Calculated properties

According to rVV10, H2AlBr5 (P1) has a softest optical mode frequency at q = 0 (negative if unstable) of 35.00 1/cm.

At the DFT (LDA) level, chalcopyrite cadmium germanium arsenide shows a softest optical mode frequency at q = 0 (negative if unstable) of 44.32 1/cm.

At the DFT-r2SCAN level, InSrNaF6 (P312) (at 10 GPa) shows a softest optical mode frequency at q = 0 (negative if unstable) of -96.26 1/cm, a relative permittivity ε_r (electronic contribution, averaged over directions) of 2.125, a static refractive index n(0) averaged over directions of 1.458 and a n_e − n_o of -0.022.

According to SevenNet-0 (machine-learned potential), Ga5N2As3 (R3m) has a softest optical mode frequency at q = 0 (negative if unstable) of 38.71 1/cm.

According to PET-OMAD-S (machine-learned potential), Pb6S5Te (C2/m) has a softest optical mode frequency at q = 0 (negative if unstable) of 15.37 1/cm.

At the DFT-PBEsol level, Ti3Si4C7 (R3m) (-1% biaxial strain in the (10-10) plane) shows a softest optical mode frequency at q = 0 (negative if unstable) of 33.17 1/cm.

According to SevenNet-l3i5 (machine-learned potential), In7NAs6 (R3m) has a softest optical mode frequency at q = 0 (negative if unstable) of 22.78 1/cm.

At the DFT-PBEsol level, ZnGePAs (R3m) (at 1 GPa) shows a softest optical mode frequency at q = 0 (negative if unstable) of 63.15 1/cm.

According to PET-OMat-S (machine-learned potential), KGeP (R3m) has a softest optical mode frequency at q = 0 (negative if unstable) of 90.14 1/cm.

At the DFT-r2SCAN level, aluminum antimonide (AlSb) (P4_2/mnm) shows a softest optical mode frequency at q = 0 (negative if unstable) of 15.97 1/cm, a relative permittivity ε_r (electronic contribution, averaged over directions) of 9.662 and a static refractive index n(0) averaged over directions of 3.108. Experimentally, AlSb (F-43m) has an electronic permittivity of 10.24 and a refractive index of 3.445 (at 1100 nm, 300 K, transmission and reflectance).

According to DFT-r2SCAN, Ag2HgGeS3Te (Cm) (+3% biaxial strain in the (001) plane, other dimensions held) has a softest optical mode frequency at q = 0 (negative if unstable) of 17.76 1/cm.

According to DFT-r2SCAN, Ag2ScYGe2 (P3m1) has a softest optical mode frequency at q = 0 (negative if unstable) of 83.16 1/cm.

According to PET-OMAD-S (machine-learned potential), lead metastannate (PbSnO3) (R-3) (remark: doubtful: it relaxed to a cell whose proportions differ from the given one's by over 8%) has a softest optical mode frequency at q = 0 (negative if unstable) of 85.10 1/cm, an average κ_L at 300 K of 4.255 W/(m K), a lattice contribution to the thermal conductivity normal to the c axis at 300 K of 5.936 W/(m K), a c-axis phonon thermal conductivity κ_ph at T = 300 K of 0.893 W/(m K) and an isotropic average of the lattice thermal conductivity tensor at 300 K in the absence of isotopic disorder of 4.276 W/(m K).

At the DFT-r2SCAN level, CsHO (Cmc2_1) (+1.5% biaxial strain in the (001) plane) shows a softest optical mode frequency at q = 0 (negative if unstable) of 50.05 1/cm, a relative permittivity ε_r (electronic contribution, averaged over directions) of 2.746 and a static refractive index n(0) averaged over directions of 1.657.

At the DFT-r2SCAN level, In4GaAs2Sb3 (R3m) shows a softest optical mode frequency at q = 0 (negative if unstable) of 27.63 1/cm.

According to DFT-PBEsol, Ga2In2PAs3 (P3m1) has a softest optical mode frequency at q = 0 (negative if unstable) of 37.53 1/cm.